First-principles data

With DFT (PBEsol), we obtain for NbWMo2 in Pm, monoclinic ((001) in-plane biaxial strain of +3%, no out-of-plane cell relaxation) a density of states within about 0.2 eV of the Fermi energy of 0.453 states/eV per atom.
With DFT (PBE), we obtain for AgNiAsCl in R3m, rhombohedral a density of states within about 0.2 eV of the Fermi energy of 0.630 states/eV per atom and a Fermi velocity averaged over the Fermi surface of 3.186 10⁵ m/s.
With AM05, we obtain for NbSiC2 in P3m1, trigonal a density of states within about 0.2 eV of the Fermi energy of 0.253 states/eV per atom.
With DFT (PBEsol), we obtain for Nb5CN4 in R-3m, rhombohedral (pressure: 3 GPa) a density of states within about 0.2 eV of the Fermi energy of 0.425 states/eV per atom.
With DFT (PBEsol), we obtain for Ti3CrCN3 in Cm, monoclinic (uniaxial strain ∥ [001]: -1%) a density of states within about 0.2 eV of the Fermi energy of 0.270 states/eV per atom, a spin polarization near EF of -51.77 %, a maximum local spin moment of 1.527 Bohr magnetons, an E_strained − E_unstrained of 1.338 meV per atom and a σ_uniaxial (tensile > 0) of -4.768 GPa.
Calculations on GeS in P63/mmc with DFT (PBE) yield a density of states within about 0.2 eV of the Fermi energy of 0.093 states/eV per atom.
Calculations on ScFeO3 in R3m, rhombohedral with vdW-DF-C09 yield a density of states within about 0.2 eV of the Fermi energy of 0.525 states/eV per atom, a spin polarization near EF of -64.62 % and a maximum local spin moment of 2.262 Bohr magnetons. When ScFeO3 (R3c) is measured, the ordered moment is 3.71 μB (for Fe, roughly, at 5 K).
Calculations on LiAg2 in P-62m with r2SCAN meta-GGA (remark: doubtful: the k-mesh, or the interpolation on it, may be too coarse) yield a density of states within about 0.2 eV of the Fermi energy of 0.234 states/eV per atom.
With DFT-LDA, we obtain for NbZn3 in Pm-3m, cubic (same cell size and shape as VZn3) a density of states within about 0.2 eV of the Fermi energy of 0.306 states/eV per atom and a Fermi velocity averaged over the Fermi surface of 5.985 10⁵ m/s.
Calculations on ZrSi2O in Cmmm, orthorhombic with LAK yield a density of states within about 0.2 eV of the Fermi energy of 0.287 states/eV per atom.
Calculations on Cs3YbF6 in Fm-3m, cubic with r2SCAN+rVV10 (remark: doubtful) yield a density of states within about 0.2 eV of the Fermi energy of 1.142 states/eV per atom.
Calculations on AlVAs2Br2 in I-4m2, tetragonal (under biaxial strain of +1% in the (001) plane) with DFT (PBE) (remark: doubtful) yield a density of states within about 0.2 eV of the Fermi energy of 0.995 states/eV per atom.
Calculations on ordered ReS1.5Se0.5 in P3m1, trigonal with DFT-LDA yield a density of states within about 0.2 eV of the Fermi energy of 0.768 states/eV per atom.
Calculations on HfFe2 in Fd-3m with DFT (PBE) yield a density of states within about 0.2 eV of the Fermi energy of 0.700 states/eV per atom, a spin polarization near EF of -1.37 % and a maximum local spin moment of 1.882 Bohr magnetons.
With r2SCAN meta-GGA, we obtain for TiRu2Al in P4/mmm a density of states within about 0.2 eV of the Fermi energy of 0.587 states/eV per atom and a Fermi velocity averaged over the Fermi surface of 4.013 10⁵ m/s.
Calculations on rock salt SnSb in Fm-3m, cubic with AM05 yield a density of states within about 0.2 eV of the Fermi energy of 0.428 states/eV per atom, a Fermi velocity averaged over the Fermi surface of 13.85 10⁵ m/s, an arithmetic mean of the Voigt and Reuss shear moduli of 29.57 GPa, a Hill Young's modulus EH of 76.10 GPa, a C11 of 143.1 GPa and a C12 of 17.73 GPa.
With PW91, we obtain for a two-dimensional crystal of Ge2WCrTe6 (in-plane strain: +1.2%, biaxial) a density of states within about 0.2 eV of the Fermi energy of 0.775 states/eV per atom, a spin polarization near EF of -10.18 % and a maximum local spin moment of 2.937 Bohr magnetons.
With DFT-LDA, we obtain for ordered Zr0.5Ti0.5Se2 in P2/m, monoclinic (under biaxial strain of -3% in the (100) plane) a density of states within about 0.2 eV of the Fermi energy of 0.261 states/eV per atom, an E_strained − E_unstrained of 18.48 meV per atom and an average in-plane stress (σxx + σyy)/2 (tensile > 0) of -4.578 GPa.
With DFT-LDA, we obtain for ordered PtIrSi0.5Ge1.5 in Pm, monoclinic (same cell size and shape as Pt2Ni2SiGe3) a density of states within about 0.2 eV of the Fermi energy of 0.148 states/eV per atom.
Calculations on fluorite-type PtAl2 in Fm-3m (+2% biaxial strain in the (001) plane, other dimensions held) with DFT-LDA yield a density of states within about 0.2 eV of the Fermi energy of 0.404 states/eV per atom and a Fermi velocity averaged over the Fermi surface of 9.739 10⁵ m/s.
With DFT (PBEsol), we obtain for fcc Cu a density of states within about 0.2 eV of the Fermi energy of 0.311 states/eV per atom and a Fermi velocity averaged over the Fermi surface of 10.68 10⁵ m/s.
Calculations on WMo2CrN4 in P3m1 (-1.5% biaxial strain in the (0001) plane) with DFT (PBE) (remark: doubtful) yield a density of states within about 0.2 eV of the Fermi energy of 0.475 states/eV per atom, an E_strained − E_unstrained of 10.36 meV per atom and an average in-plane stress (σxx + σyy)/2 (tensile > 0) of -11.34 GPa.
With DFT (PBEsol), we obtain for CoAg in R-3m, rhombohedral (uniaxial strain ∥ [0001]: +1.5%) a density of states within about 0.2 eV of the Fermi energy of 1.114 states/eV per atom, a Fermi velocity averaged over the Fermi surface of 3.259 10⁵ m/s, a spin polarization near EF of -73.56 %, a maximum local spin moment of 1.756 Bohr magnetons, an E_strained − E_unstrained of 1.839 meV per atom and a σ_uniaxial (tensile > 0) of 2.941 GPa.
Calculations on TaGe in F-43m, cubic with WC yield a density of states within about 0.2 eV of the Fermi energy of 0.808 states/eV per atom and a Fermi velocity averaged over the Fermi surface of 3.895 10⁵ m/s.
Calculations on ordered Sn0.5Ge0.5STe in Pm, monoclinic (pressure: 3 GPa) with rVV10 yield a density of states within about 0.2 eV of the Fermi energy of 0.479 states/eV per atom.
With DFT (PBE), we obtain for a two-dimensional crystal of NbSnS4 (uniaxially strained in-plane by -0.75%, normal to a shortest lattice vector) a density of states within about 0.2 eV of the Fermi energy of 0.459 states/eV per atom.
With r2SCAN meta-GGA, we obtain for BiVSe4 in P-6m2, hexagonal a density of states within about 0.2 eV of the Fermi energy of 0.450 states/eV per atom, a spin polarization near EF of 22.85 % and a maximum local spin moment of 1.270 Bohr magnetons.
With DFT (PBEsol), we obtain for EuLi2Ag3 in Cmmm, orthorhombic (remark: doubtful) a density of states within about 0.2 eV of the Fermi energy of 0.860 states/eV per atom and a spin polarization near EF of 53.57 %.
With DFT (PBE), we obtain for delta-NbN (same cell size and shape as ZrN) a density of states within about 0.2 eV of the Fermi energy of 0.556 states/eV per atom and a Fermi velocity averaged over the Fermi surface of 7.448 10⁵ m/s.
With DFT (PBE), we obtain for Al2Cu in C2/m, monoclinic ((001) in-plane biaxial strain of +1%, no out-of-plane cell relaxation) a density of states within about 0.2 eV of the Fermi energy of 0.288 states/eV per atom.
Calculations on CuMgSe2 in R3m, rhombohedral with r2SCAN meta-GGA yield a density of states within about 0.2 eV of the Fermi energy of 0.597 states/eV per atom and a Fermi velocity averaged over the Fermi surface of 3.517 10⁵ m/s.
With DFT (PBE), we obtain for RhPt in R-3m, rhombohedral (same cell size and shape as CoPt) a density of states within about 0.2 eV of the Fermi energy of 1.402 states/eV per atom and a Fermi velocity averaged over the Fermi surface of 5.020 10⁵ m/s.